Computed values

Na₂SnTeO₆ (P2₁/c, #14) by HSE => high-frequency dielectric constant 3.66, refractive index 1.91, birefringence 0.010, normal-incidence reflectance below the band gap 0.098, electronic polarisability 12.8 Å³ per formula unit
NaLi₂AsO₄ (Pmn2₁, #31) by HSE => high-frequency dielectric constant 2.52, refractive index 1.59, birefringence 0.012, normal-incidence reflectance below the band gap 0.052, electronic polarisability 7.30 Å³ per formula unit
Ag₂Ga₂Te₃Se (C2, #5) by r²SCAN and r²SCAN+rVV10 => high-frequency dielectric constant 9.43, vibrational part of the static dielectric constant 2.34, refractive index 3.07, birefringence 0.021, normal-incidence reflectance below the band gap 0.259, electronic polarisability 40.4 Å³ per formula unit
C₁₂H₁₄N₄ (P1̄, #2) by HSE => high-frequency dielectric constant 3.13, refractive index 1.77, birefringence 0.420, normal-incidence reflectance below the band gap 0.077, electronic polarisability 23.3 Å³ per formula unit
MnGa₂TeS₃ (P1, #1) by r²SCAN and HSE06 => high-frequency dielectric constant 5.80, vibrational part of the static dielectric constant 3.09, refractive index 2.41, birefringence 0.063, normal-incidence reflectance below the band gap 0.171, electronic polarisability 25.0 Å³ per formula unit
CsHSO4 (P21/c) by HSE => high-frequency dielectric constant 2.23, refractive index 1.49, birefringence 0.033, normal-incidence reflectance below the band gap 0.039, electronic polarisability 7.99 Å³ per formula unit
corundum-type gallium(III) oxide by r²SCAN => high-frequency dielectric constant 4.01, vibrational part of the static dielectric constant 10.1, refractive index 2.00, birefringence 0.029, normal-incidence reflectance below the band gap 0.111, electronic polarisability 5.76 Å³ per formula unit; vs experimental value: electronic permittivity 3.69 (α, corundum); Ga2O3 (R-3c): refractive index 2.01 (film, 269 nm, at 633 nm, spectroscopic ellipsometry)
BaAlSi5O2N7 (P1) by r²SCAN => high-frequency dielectric constant 3.76, vibrational part of the static dielectric constant 8.57, refractive index 1.94, birefringence 0.038, normal-incidence reflectance below the band gap 0.102, electronic polarisability 22.4 Å³ per formula unit
La₄O₄Se₂S (Amm2, #38) by HSE => high-frequency dielectric constant 6.01, refractive index 2.45, birefringence 0.740, normal-incidence reflectance below the band gap 0.177, electronic polarisability 34.0 Å³ per formula unit
NdCrO₃ (neodymium chromite) (Pnma, #62) by r²SCAN+U and HSE06 => high-frequency dielectric constant 4.82, vibrational part of the static dielectric constant 12.4, refractive index 2.20, birefringence 0.022, normal-incidence reflectance below the band gap 0.140, electronic polarisability 7.72 Å³ per formula unit
MnSnO₄ (manganese tin oxide) (Cmmm, #65) by HSE => high-frequency dielectric constant 5.83, refractive index 2.42, birefringence 0.457, normal-incidence reflectance below the band gap 0.172, electronic polarisability 9.45 Å³ per formula unit
matlockite-type strontium chlorofluoride by r²SCAN => high-frequency dielectric constant 2.76, vibrational part of the static dielectric constant 5.37, refractive index 1.66, birefringence 0.017, normal-incidence reflectance below the band gap 0.062, electronic polarisability 5.24 Å³ per formula unit; vs experimental value: electronic permittivity 2.71 (in the basal plane), refractive index 1.627 (tetragonal, at 589 nm, along c)
BiCuO₂ (bismuth copper oxide) (C2/m, #12) by r²SCAN => high-frequency dielectric constant 5.95, vibrational part of the static dielectric constant 20.7, refractive index 2.44, birefringence 0.213, normal-incidence reflectance below the band gap 0.175, electronic polarisability 10.2 Å³ per formula unit
SrNi₂O₄ (strontium nickel oxide) (P2₁/m, #11) by r²SCAN+U and HSE06 => high-frequency dielectric constant 5.21, vibrational part of the static dielectric constant 5.53, refractive index 2.28, birefringence 0.555, normal-incidence reflectance below the band gap 0.153, electronic polarisability 11.7 Å³ per formula unit
ZnIr₂S₄ (zinc iridium sulfide) (Fd3̄m, #227) by HSE => high-frequency dielectric constant 8.89, refractive index 2.98, birefringence 0.000, normal-incidence reflectance below the band gap 0.248, electronic polarisability 21.6 Å³ per formula unit
Ba₂LaSbO₆ (R3̄, #148) by r²SCAN => high-frequency dielectric constant 4.01, vibrational part of the static dielectric constant 18.4, refractive index 2.00, birefringence 0.021, normal-incidence reflectance below the band gap 0.112, electronic polarisability 19.3 Å³ per formula unit
Ba3SrMo4O16 (P1) by HSE => high-frequency dielectric constant 3.29, refractive index 1.81, birefringence 0.005, normal-incidence reflectance below the band gap 0.084, electronic polarisability 40.2 Å³ per formula unit
LiBF4 (P3121) by r²SCAN => high-frequency dielectric constant 1.68, vibrational part of the static dielectric constant 1.96, refractive index 1.30, birefringence 0.003, normal-incidence reflectance below the band gap 0.017, electronic polarisability 3.23 Å³ per formula unit
Zr2TiNi4Sb4 (I-42m) by r²SCAN => high-frequency dielectric constant 18.8, vibrational part of the static dielectric constant 4.37, refractive index 4.34, birefringence 0.050, normal-incidence reflectance below the band gap 0.391, electronic polarisability 43.9 Å³ per formula unit
LaCrSbO6 (Cc) by HSE => high-frequency dielectric constant 4.19, refractive index 2.05, birefringence 0.168, normal-incidence reflectance below the band gap 0.118, electronic polarisability 14.8 Å³ per formula unit
TlBS₃ (P2₁/c, #14) by r²SCAN => high-frequency dielectric constant 5.85, vibrational part of the static dielectric constant 13.8, refractive index 2.42, birefringence 0.170, normal-incidence reflectance below the band gap 0.172, electronic polarisability 16.3 Å³ per formula unit
Sr₁₀MgRu₄O₂₀ (strontium magnesium ruthenium oxide) (I4/m, #87) by HSE => high-frequency dielectric constant 15.7, refractive index 3.96, birefringence 2.504, normal-incidence reflectance below the band gap 0.356, electronic polarisability 95.0 Å³ per formula unit
Ba₃AsN (C2/m, #12) by r²SCAN and r²SCAN+rVV10 (remark: has imaginary modes) => high-frequency dielectric constant 8.78, vibrational part of the static dielectric constant 29.6, refractive index 2.96, birefringence 0.296, normal-incidence reflectance below the band gap 0.245, electronic polarisability 26.0 Å³ per formula unit
KCN₇ (potassium 5-azidotetrazolate) (P2₁/c, #14) by HSE => high-frequency dielectric constant 2.42, refractive index 1.55, birefringence 0.375, normal-incidence reflectance below the band gap 0.047, electronic polarisability 10.1 Å³ per formula unit